YTaO4 (110) (I41md), 4.9 Å slab by DFT-HSE06 → computed Eg (direct) 5.947 eV [experimental value: bulk YTaO4 (C2/c): band gap = 5.0 eV (transmittance)]
TiS2 (P63mc), 2D sheet, layer number N = 1 by DFT-r2SCAN → computed bandgap 0.27 eV [experimental value: TiS2 (P-3m1): band gap = 1.0 eV (film, 1 layer, ARPES)]
Ba4Cd4P4Br3Cl (R3m) by rev-vdW-DF2 → enthalpy of mixing ΔH_mix from the R3m end members BaCdPCl and BaCdPBr 0.913 meV/atom
CaH2PbO2Br2 (Cm), N on the O site (3-fold site), substitution level 1/8 by DFT (LDA) (remark: doubtful: it includes the strain energy of another functional's geometry) → ΔE_sub 4.87 eV
Ti4CrGa3 (100) (I4/mmm), 4.3 Å slab by DFT-r2SCAN → average nearest-neighbor distance 2.559 Å, slab thickness between the outermost nuclei 2.647 Å, separation of the closest pair of atoms 2.365 Å
VTe2 (P-3m1), Sn on the vanadium site, substitution level 1/9 by rVV10 → ΔE_sub 0.60 eV
MgNi2Ga (110) (P4/mmm), 6.2 Å slab by DFT-HSE06 (remark: doubtful) → density of states N(E) averaged over approximately EF ± 0.2 eV 0.557 states/eV per atom
TiRuO4 (001) (P21/c), 7.3 Å slab by DFT-PBEsol → work function 5.40 eV
Y2Fe3Al (P63/mmc), (10-10) surface, 13.4 Å film by DFT-HSE06 → density of states N(E) averaged over approximately EF ± 0.2 eV 0.402 states/eV per atom, spin polarisation near the Fermi level -5.70 %, largest single-site spin moment (m_max) 3.184 μ_B
ordered CdS0.2Se0.8 (I-4) by DFT-PBEsol → electron effective mass 0.06 m0
PdSnSe4 (P2/m), 2D sheet, layer number N = 1 by DFT (LDA) → electron affinity (EA) 5.35 eV
MgCu2GeSe4 (100) (I-42m), 8.6 Å slab by DFT-PBEsol → computed Eg (direct) 0.826 eV
NpAl4 (100) (Imma), 4.4 Å slab by PBEsol+SOC (remark: not the ground state) → largest single-site spin moment (m_max) 3.560 μ_B, magnitude of the largest atomic orbital magnetic moment 3.575 μ_B
Mg3MoN4 (C2/m), neutral missing N atom (site 2 of 3), supercell of 48 atoms by DFT-HSE06 → computed energy gap between occupied and unoccupied states 1.339 eV, net magnetic moment of the simulation cell (spin only) 1 μ_B
MgHfBi (P4/nmm) by r2SCAN+SOC → ΔHf -0.28 eV per atom
SrAu5Ga (100) (I-4m2), 7.1 Å slab by DFT-PBEsol → surface energy 0.93 J/m²
weberite-type Na2NiCrF7, neutral Ni-on-Cr antisite, 44-atom cell, μi = μi(pure element) by DFT-r2SCAN (remark: not the ground state) → E_form 4.45 eV
Nb2WReSe8 (Pmm2) by rVV10 → density of states N(E) averaged over approximately EF ± 0.4 eV 0.527 states/eV per atom, spin polarisation near the Fermi level 1.53 %, largest single-site spin moment (m_max) 0.133 μ_B
Co3Ni (11-20) (R-3m), 7.3 Å slab by DFT-r2SCAN → density of states N(E) averaged over approximately EF ± 0.2 eV 0.887 states/eV per atom, spin polarisation near the Fermi level -64.18 %, largest single-site spin moment (m_max) 2.077 μ_B
ordered Hf0.2Ti0.8C (110) (C2/m), 8.8 Å slab by DFT-PBEsol → density of states N(E) averaged over approximately EF ± 0.2 eV 0.241 states/eV per atom
RhPd14Ag (Amm2), neutral Ag-on-Pd antisite (site 3 of 7), 48-atom cell, μi = μi(pure element) by DFT-PBEsol → E_form 0.02 eV
Al8Si (101) (I4/mmm), 10.8 Å slab by DFT-r2SCAN → surface energy 1.06 J/m²
Hf3Zr3GaBi2 (P-62m) by DFT-PBEsol → density of states N(E) averaged over approximately EF ± 0.4 eV 0.427 states/eV per atom, modulus of rigidity (Hill average) 57.67 GPa, E_Hill 148.4 GPa, elastic stiffness constant C11 199.4 GPa, elastic stiffness constant C12 86.01 GPa, elastic stiffness constant C13 82.31 GPa
FeCo2 (001) (C2/m), 11.9 Å slab by SOGGA → work function 4.27 eV